First-principles data

In the lab, HfO2 (P21/c) at ambient pressure shows a volume of 11.53 Å³/atom (diffraction). GGA-PBE predicts that rutile HfO₂ (at 3 GPa) has a cell volume per atom of 13 Å³ per atom.
In experiments on SiSe2 (Ibam), the volume is 28.25 Å³/atom (diffraction). rev-vdW-DF2 gives orthorhombic SiSe₂ a cell volume per atom of 28 Å³ per atom.
Measurements on unstrained LiNbO3 (R3c) find a volume of 10.61 Å³/atom (293 K, diffraction). LDA gives LiNbO3 in C2/m (-1.6% uniaxial strain along [010]) a cell volume per atom of 11 Å³ per atom.
GGA-PBE predicts that Mo2CoNiP2 in P-62m (+0.5% biaxial strain in the (0001) plane) has a cell volume per atom of 12 Å³ per atom.
GGA-PBE predicts that Sc₃InN₄ in P4̄3m, #215 (under biaxial strain of -0.5% in the (111) plane) has a cell volume per atom of 15 Å³ per atom.
Experimentally, HfSi (Pnma) has a volume of 16.97 Å³/atom (diffraction). GGA-PBE predicts that HfSi in Cmmm, #65 (Amm2 starting geometry) has a cell volume per atom of 18 Å³ per atom.
In experiments on LiCl (Fm-3m), the volume is 17.00 Å³/atom (diffraction). vdW-DF predicts that LiCl in Pm3̄m, #221 has a cell volume per atom of 19 Å³ per atom.
In the lab, unstrained Bi (R-3m) shows a volume of 35.39 Å³/atom (diffraction). GGA-PBE predicts that Bi-IV in Cmce (+0.5% biaxial strain in the (001) plane) has a cell volume per atom of 33 Å³ per atom.